{"compound": "Ru3AlSb4", "space_group": "P-4n2, tetragonal", "method": "r²SCAN+rVV10", "net spin moment [Bohr magnetons per atom]": 0.00}
{"compound": "Cr2Mn3H5", "space_group": "P-3m1, trigonal", "method": "DFT-r2SCAN", "rigidity modulus [GPa]": 91, "modulus of elasticity [GPa]": 198}
{"compound": "Li2SnS3", "space_group": "C2/c", "method": "r²SCANh", "ΔEf [eV/atom]": -1.06}
{"compound": "Ba3B19O7", "space_group": "P21, monoclinic", "method": "DFT-r2SCAN", "incompressibility [GPa]": 151}
{"compound": "MgPtMoO6", "space_group": "P6322, hexagonal", "method": "DFT-r2SCAN", "average volume per atom [Å³/atom]": 11.5}
{"compound": "Li4InO2", "space_group": "P-3m1", "method": "DFT-r2SCAN", "theoretical density [g/cm^3]": 3.61, "ΔE vs. competing phases [meV per atom]": 66, "cohesive energy (E_coh) [eV/atom]": 3.69, "DOS at the Fermi level [per eV per atom]": 0.08}
{"compound": "AgScIr2O6", "space_group": "C2/m, monoclinic", "method": "DFT-r2SCAN", "average volume per atom [Å³/atom]": 11.8}
{"compound": "Sr2RhO5", "space_group": "Pna21, orthorhombic", "method": "DFT-r2SCAN", "average volume per atom [Å³/atom]": 13.4}
{"compound": "Sb2SiSe5", "space_group": "P21/m, monoclinic", "method": "r²SCAN+rVV10", "net spin moment [Bohr magnetons per atom]": 0.00}
{"compound": "Bi2ZrO5", "space_group": "P21/c", "method": "r²SCAN+rVV10", "ΔEf [eV/atom]": -2.23}
{"compound": "Bi2O3", "space_group": "R-3m, rhombohedral", "method": "DFT-r2SCAN", "ΔEf [eV/atom]": -0.99, "observed": "Bi2O3 (monoclinic, P21/c): formation enthalpy = -574 kJ/mol (298 K)"}
{"compound": "MoPNSe3", "space_group": "P1", "method": "r²SCAN+rVV10", "net spin moment [Bohr magnetons per atom]": 0.00}
{"compound": "ScAu2In", "space_group": "Fm-3m, cubic", "method": "DFT-r2SCAN", "average volume per atom [Å³/atom]": 19.1, "observed": "volume = 18.73 Å³/atom (diffraction)"}
{"compound": "TiTa2AgZnSn2Ge", "space_group": "Cm, monoclinic", "method": "DFT-r2SCAN", "average volume per atom [Å³/atom]": 19.1}
{"compound": "Ba2NiAs2", "space_group": "Ccce, orthorhombic", "method": "DFT-r2SCAN", "average volume per atom [Å³/atom]": 28.4}
{"compound": "SnC", "space_group": "P-3m1", "method": "r²SCAN+rVV10", "net spin moment [Bohr magnetons per atom]": 0.00}